compound	space group	case	measured	method	remark	magnetic moment [μB per atom]
monoclinic NiFe	C2/m	-1.6% uniaxial strain along [001]	unstrained NiFe (alloy, Fm-3m): saturation moment per atom 1.64 μB (magnetic induction)	DFT (PBE)	-	1.63
monoclinic SrCr2B2O7	C2	-	-	DFT (r2SCAN)	-	0.00
tetragonal La2RuAlO6	P4/mmm	-	-	DFT (PBE)	-	0.07
orthorhombic La3Ni3Zn	Cmcm	-	-	DFT (PBE)	-	0.00
MnSe	Fm-3m	-	-	DFT (PBEsol)	-	2.08
Ti3VO8	P-4m2	-3% uniaxial strain along [001]	-	DFT (PBE)	-	0.08
rhombohedral V2Se2Te	R3m	-	-	vdW-DF2	-	0.81
Co6SnGeC2	P4/mmm	-	-	DFT (PBEsol)	-	0.17
hexagonal YMn3Nb3Ge6	P6mm	-1.6% biaxial strain in the (0001) plane	-	DFT (PBEsol)	-	0.45
monoclinic RuIr2Co	C2/m	+1.6% biaxial strain in the (001) plane	-	DFT (PBE)	-	0.38
BaCoSO	Cmcm	+2% biaxial strain in the (100) plane	-	DFT (PBE)	-	0.75
monoclinic Ag2FeSiO4	Pc	-	-	PBE+U	-	0.50
LaYCr2O6	R3	-	-	DFT (PBEsol)	-	0.00
tetragonal lead iron tantalate	P4/mmm	-1% biaxial strain in the (100) plane	-	DFT (PBE)	-	0.41
SrTlNiF6	P-31c	-	-	DFT (r2SCAN)	-	0.00
VSnO4	Pnc2	-	-	r2SCAN0	-	0.17
rhombohedral FePdNi2	R3m	-2% uniaxial strain along [0001]	-	DFT (PBEsol)	-	1.05
cubic Sr2CrHfO6	Fm-3m	-	-	DFT (r2SCAN)	-	0.20
tetragonal FeMnCdPb	P4mm	at 1.5 GPa	-	DFT (LDA)	-	1.55
orthorhombic CoMnAs2	Pmn2_1	at 8 GPa	-	DFT (PBE)	-	0.25
CaMnSe3	I4/m	-	-	DFT (PBEsol)	not the ground state; doubtful: the cell's symmetry or starting geometry may have kept it from a lower structure	0.00
tetragonal PdPt4Ni3	P4mm	-	-	DFT (PBE)	-	0.44
AuCrO2	R-3m	-	-	DFT (PBE)	-	0.75
PdNi	R-3m	+2% biaxial strain in the (0001) plane, other dimensions held	-	DFT (PBEsol)	-	0.54